DFT results

At the HSE level, the (112̄0) surface of LiAuC₂ (P6̄m2) (thickness t = 5.6 Å) shows a surface energy of 0.25 J/m2.

According to HSE, neutral antisite antimony on the aluminum sublattice (site 2 of 2) in GaAl₃Sb₄ (Pmm2) (32-site supercell, all Δμ = 0 relative to the elemental phases) (remark: doubtful: it includes the strain energy of another functional's geometry) has a formation energy of 2.14 eV.

According to HSE, antimony on the lead site (site 1 of 4) in Pb₇Se₂Te₅ (P1̄) (1/14 substitution) (remark: doubtful: it includes the strain energy of another functional's geometry) has a substitution energy of 1.65 eV.

According to AM05, Ge substituting for S (site 2 of 3) in Ag3PS4 (Pmn21) (1 in 16) has a theoretical widest gap near the Fermi level of 0.786 eV and a theoretical gap between filled and empty levels of 0.786 eV. When undoped Ag3PS4 (Pmn21) is measured, the band gap is 2.43 eV (powder, diffuse reflectance).

According to r²SCAN, TiAgCuAl (P4mm) has a density of states within about 0.2 eV of the Fermi level of 0.617 states/eV per atom and a mean Fermi velocity of 3.970 10⁵ m/s.

At the GGA-PBEsol level, antimony on the silicon site (4-fold site) in Sr₂Pd₄ZnSi₃ (P4̄m2) (1/12 substitution) shows a density of states within about 0.4 eV of the Fermi level of 0.492 states/eV per atom.

At the r²SCAN level, Hf₄NiAl (P4/mcc) shows a volume of 19.0 Å³/atom.

At the rVV10 level, HfTaSe₂Te₂ (Cm) shows a density of states within about 0.4 eV of the Fermi level of 0.490 states/eV per atom.

At the r²SCAN level, a (100)-cut slab of BaAgSb (thickness t ≈ 7 Å (ordered-cell indices)) shows a work function of 3.31 eV.

At the r²SCAN level, tungsten on the bismuth site in Ag₂SnBiTe₄ (P2/m) (1/4 substitution) (remark: doubtful: a missing or small moment may come from starting with too little spin, or none) shows a density of states within about 0.4 eV of the Fermi level of 0.302 states/eV per atom.

At the HSE level, Ba8S7O (P-3m1) shows an energy of mixing from BaO and BaS in the P63/mmc structure of 56.94 meV/atom.

At the HISS level, Hf₄NiSi (I422) shows a density of states within about 0.4 eV of the Fermi level of 0.679 states/eV per atom.